First-principles data

GaAl4PAs4 [Imm2] by DFT (r2SCAN) => lattice parameter a 3.986 Å, lattice parameter b 19.92 Å, cell parameter along the c axis 5.630 Å, mass density 3.776 g/cm³, average nearest-neighbor distance 2.422 Å, min. Ga–1NN distance 2.402 Å
CaMo2O4 [I41/amd] by hybrid DFT (HSE06) => lattice parameter a 6.816 Å, cell parameter along the c axis 7.322 Å, mass density 5.779 g/cm³, average nearest-neighbor distance 2.138 Å, min. Mo–1NN distance 2.120 Å, maximum first-shell Mo–neighbour separation r_max 2.135 Å
Ag3PdNi [P2/m], at 4 GPa by DFT-PBEsol => lattice parameter a 4.764 Å, lattice parameter b 2.755 Å, cell parameter along the c axis 11.22 Å, mass density 11.13 g/cm³, average nearest-neighbor distance 2.670 Å, min. Ag–1NN distance 2.620 Å
Zr₂CN [P4mm] by DFT (r2SCAN) => lattice parameter a 3.287 Å, cell parameter along the c axis 13.95 Å, mass density 6.887 g/cm³, average nearest-neighbor distance 2.302 Å
Al₂MgSe₄ spinel by DFT (r2SCAN) => lattice parameter a 10.76 Å, mass density 4.204 g/cm³, average nearest-neighbor distance 2.551 Å, average distance from Al to its 6 nearest neighbors 2.573 Å
HfSnSe3Te [P3m1] by rVV10 => lattice parameter a 3.909 Å, cell parameter along the c axis 12.66 Å, mass density 6.561 g/cm³, average nearest-neighbor distance 2.777 Å
GaAgBr₄ [C2] by DFT (r2SCAN) => lattice parameter a 8.609 Å, lattice parameter b 10.79 Å, cell parameter along the c axis 6.088 Å, mass density 4.130 g/cm³, average nearest-neighbor distance 2.407 Å, average distance from Ag to its 4 nearest neighbors 2.709 Å
Hf₂N₂S [Immm], under uniaxial strain of -3.6% in the [010] direction by DFT-PBEsol => lattice parameter a 3.528 Å, lattice parameter b 3.975 Å, cell parameter along the c axis 11.52 Å, mass density 8.575 g/cm³, average nearest-neighbor distance 2.197 Å, min. Hf–1NN distance 2.084 Å
GeSi₇C₂ [R3m], at a pressure of 6 GPa by DFT (r2SCAN) => lattice parameter a 3.500 Å, cell parameter along the c axis 44.09 Å, mass density 3.123 g/cm³, average nearest-neighbor distance 2.094 Å, min. C–1NN distance 1.879 Å, maximum first-shell C–neighbour separation r_max 2.107 Å
HgCd₂Mg₂Te₅ [R3m], at a pressure of 3 GPa by hybrid DFT (HSE06) => lattice parameter a 4.521 Å, cell parameter along the c axis 55.02 Å, mass density 5.689 g/cm³, average nearest-neighbor distance 2.753 Å, min. Hg–1NN distance 2.777 Å, maximum first-shell Hg–neighbour separation r_max 2.779 Å
HfLa₂MgO₆ [R3̄] by DFT (r2SCAN) => lattice parameter a 5.732 Å, cell parameter along the c axis 13.78 Å, mass density 7.326 g/cm³, average nearest-neighbor distance 2.131 Å
AuPS2 [Pm], +2% biaxial strain in the (100) plane by HSE06+D3 => lattice parameter a 5.416 Å, lattice parameter b 3.279 Å, cell parameter along the c axis 5.651 Å, mass density 5.149 g/cm³, average nearest-neighbor distance 2.113 Å, min. P–1NN distance 1.997 Å
MgLiKTe₂ [I4̄m2] by DFT-PBEsol => lattice parameter a 4.499 Å, cell parameter along the c axis 14.85 Å, mass density 3.596 g/cm³, average nearest-neighbor distance 2.995 Å
MoW₂GeC₄ [P3m1], -1% (112̄0) biaxial strain by DFT (r2SCAN) => lattice parameter a 3.160 Å, cell parameter along the c axis 11.41 Å, mass density 9.730 g/cm³, average nearest-neighbor distance 1.982 Å, min. C–1NN distance 1.937 Å, maximum first-shell C–neighbour separation r_max 2.082 Å
SnCuS₃ [R3̄] by r2SCAN+D3(BJ) => lattice parameter a 6.223 Å, cell parameter along the c axis 18.54 Å, mass density 4.461 g/cm³, average nearest-neighbor distance 2.256 Å, min. Sn–1NN distance 2.558 Å, maximum first-shell Sn–neighbour separation r_max 2.563 Å
Na₂HOBr [P2₁/m] by DFT (r2SCAN) => lattice parameter a 6.224 Å, lattice parameter b 3.746 Å, cell parameter along the c axis 7.467 Å, mass density 2.860 g/cm³, average nearest-neighbor distance 1.867 Å, conventional unit cell angle β 107.6 °
C54 TiGe2 [Fddd], -1% biaxial strain in the (001) plane by DFT (r2SCAN) => lattice parameter a 4.995 Å, lattice parameter b 8.539 Å, cell parameter along the c axis 8.773 Å, mass density 6.857 g/cm³, average nearest-neighbor distance 2.619 Å, min. Ge–1NN distance 2.619 Å; vs experiment: TiGe2 (Fddd): a = 8.618, b = 5.037, c = 8.796 Å (powder XRD, on the paper's own axes); unstrained TiGe2 (TiSi2 type, Fddd): density 6.69 g/cm³ (X-ray)
K₅RbP₂ [P3m1], +0.75% (0001) biaxial strain by hybrid DFT (HSE06) => lattice parameter a 5.758 Å, cell parameter along the c axis 10.19 Å, mass density 1.945 g/cm³, average nearest-neighbor distance 3.338 Å, min. K–1NN distance 3.290 Å, maximum first-shell K–neighbour separation r_max 3.772 Å
GaIn₃PAs₃ [R3m] by DFT (r2SCAN) => lattice parameter a 4.204 Å, cell parameter along the c axis 41.40 Å, mass density 5.266 g/cm³, average nearest-neighbor distance 2.551 Å
PdV₂BaO₈ [P3̄], -2% (112̄0) biaxial strain by DFT (r2SCAN) => lattice parameter a 5.087 Å, cell parameter along the c axis 7.267 Å, mass density 4.753 g/cm³, average nearest-neighbor distance 1.820 Å, min. V–1NN distance 1.651 Å, maximum first-shell V–neighbour separation r_max 1.736 Å
AlSc₂Ga₂N₅ [R3m], at a pressure of 12 GPa by DFT (r2SCAN) => lattice parameter a 3.001 Å, cell parameter along the c axis 36.56 Å, mass density 5.703 g/cm³, average nearest-neighbor distance 2.103 Å, min. Ga–1NN distance 2.083 Å, maximum first-shell Ga–neighbour separation r_max 2.115 Å
NiPtRuTa [Pmmm] by DFT (r2SCAN) => lattice parameter a 3.719 Å, lattice parameter b 3.784 Å, cell parameter along the c axis 3.992 Å, mass density 15.84 g/cm³, average nearest-neighbor distance 2.653 Å
Li2ScGaTe4 [I-4] by DFT (r2SCAN) => lattice parameter a 6.438 Å, cell parameter along the c axis 12.39 Å, mass density 4.132 g/cm³, average nearest-neighbor distance 2.695 Å
LaGaOS2 [Pbcm] by DFT (r2SCAN) => lattice parameter a 5.790 Å, lattice parameter b 11.51 Å, cell parameter along the c axis 5.573 Å, mass density 5.163 g/cm³, average nearest-neighbor distance 2.154 Å, nearest-neighbor distance averaged over S atoms 2.232 Å
Ti₃Si [Cmcm] by DFT (r2SCAN) => lattice parameter a 5.779 Å, lattice parameter b 9.516 Å, cell parameter along the c axis 4.495 Å, mass density 4.613 g/cm³, average nearest-neighbor distance 2.724 Å
AgAcOSe [P4/nmm], +1.5% (110) biaxial strain by DFT (r2SCAN) => lattice parameter a 4.251 Å, cell parameter along the c axis 9.650 Å, mass density 8.187 g/cm³, average nearest-neighbor distance 2.635 Å, min. Ag–1NN distance 2.788 Å, maximum first-shell Ag–neighbour separation r_max 3.045 Å
ZnCd₂S₂Te [P3m1] by DFT (r2SCAN) => lattice parameter a 4.181 Å, cell parameter along the c axis 10.46 Å, mass density 5.051 g/cm³, average nearest-neighbor distance 2.532 Å
MgHg4STe4 [I-4m2] by DFT (r2SCAN) => lattice parameter a 4.568 Å, cell parameter along the c axis 31.73 Å, mass density 6.867 g/cm³, average nearest-neighbor distance 2.757 Å, min. Hg–1NN distance 2.636 Å, maximum first-shell Hg–neighbour separation r_max 2.843 Å
WTa₂HfO₁₀ [P4mm] by hybrid DFT (HSE06) => lattice parameter a 7.103 Å, cell parameter along the c axis 4.005 Å, mass density 7.266 g/cm³, average nearest-neighbor distance 1.840 Å, min. Ta–1NN distance 1.801 Å, maximum first-shell Ta–neighbour separation r_max 1.898 Å
InAl2NAs2 [P3m1], +1.5% biaxial strain in the (0001) plane by DFT (r2SCAN) => lattice parameter a 3.917 Å, cell parameter along the c axis 9.300 Å, mass density 4.471 g/cm³, average nearest-neighbor distance 2.224 Å, min. As–1NN distance 2.419 Å, maximum first-shell As–neighbour separation r_max 2.627 Å
rhombohedral AlLaO₃, under uniaxial strain of +1.2% in the [11̄00] direction by DFT (r2SCAN) => lattice parameter a 5.411 Å, cell parameter along the c axis 13.09 Å, mass density 6.472 g/cm³, average nearest-neighbor distance 2.029 Å, min. O–1NN distance 1.901 Å, maximum first-shell O–neighbour separation r_max 1.919 Å; vs experiment: unstrained AlLaO3 (R-3c): a = 5.36, c = 13.086 Å (diffraction); unstrained AlLaO3 (perovskite, R-3c): density 6.532 g/cm³ (from unit-cell volume)
NbTiCAs [P6̄m2] by DFT (r2SCAN) => lattice parameter a 3.273 Å, cell parameter along the c axis 11.86 Å, mass density 6.871 g/cm³, average nearest-neighbor distance 2.306 Å